MVS run on Cr2Se2ClI (space group Pmm2) finished: magnetic moment = 1.00 Bohr magnetons per atom
vdW-DF-cx run on Rh4NiCu (space group P3m1), -2.4% uniaxial strain along [0001] finished: magnetic moment = 0.23 Bohr magnetons per atom
WC run on Cr2Pt3 (space group I4/mmm) (remark: doubtful) finished: magnetic moment = 0.20 Bohr magnetons per atom
rMS-RPBEl run on UPSe (space group P4/nmm), +2.4% uniaxial strain parallel to [001] finished: magnetic moment = 0.74 Bohr magnetons per atom [experimental value: unstrained UPSe (I4/mmm): saturation moment per atom = 0.3433 μB (5 K, spontaneous moment from easy-axis magnetisation)]
HISS run on Co5Al7 (space group Amm2), +1.5% shear strain between [100] and [010] (remark: doubtful: the cells may be in different spin or electronic states, so their differences needn't come from the stated change) finished: magnetic moment = 0.50 Bohr magnetons per atom
LDA run on Mn3WO6 (space group R-3) (remark: not the ground state) finished: magnetic moment = 1.50 Bohr magnetons per atom
PBEsol run on MoRh3Co2 (space group P-6m2) finished: magnetic moment = 0.69 Bohr magnetons per atom
rVV10 run on C6H23N3NiO7Se (space group P-1) finished: magnetic moment = 0.05 Bohr magnetons per atom
LAK run on ZrFeCo4 (space group F-43m) finished: magnetic moment = 1.50 Bohr magnetons per atom
r2SCAN run on rhombohedral BiFeO3, under +5.4% shear between [1-100] and [11-20] finished: magnetic moment = 0.00 Bohr magnetons per atom [experimental value: BiFeO3 (perovskite): saturation moment per atom = 0.01 μB (in a saturating field, 5 K, weak ferromagnetism of canted antiferromagnet, epitaxial film, SQUID magnetometry)]
r2SCAN run on MnIrPt6 (space group I4/mmm), (001) biaxial strain, ε = -1.2% finished: magnetic moment = 0.00 Bohr magnetons per atom
LAK run on Fe4CoNi3 (space group P4mm), +2% biaxial strain in the (100) plane finished: magnetic moment = 1.90 Bohr magnetons per atom
WC run on Rh4CoPtAl6 (space group P4/mmm) finished: magnetic moment = 0.01 Bohr magnetons per atom
SOGGA run on MnFe2MgN (space group P4/mmm), (001) biaxial strain, ε = +2% finished: magnetic moment = 0.86 Bohr magnetons per atom
PBEsol run on Cr2NbVO8 (space group P2/m), in the unit cell of Ti2NbVO8 finished: magnetic moment = 0.50 Bohr magnetons per atom
rMS-RPBEl run on ScMnIr4 (space group F-43m), in the unit cell of ScMnNi4 finished: magnetic moment = 0.71 Bohr magnetons per atom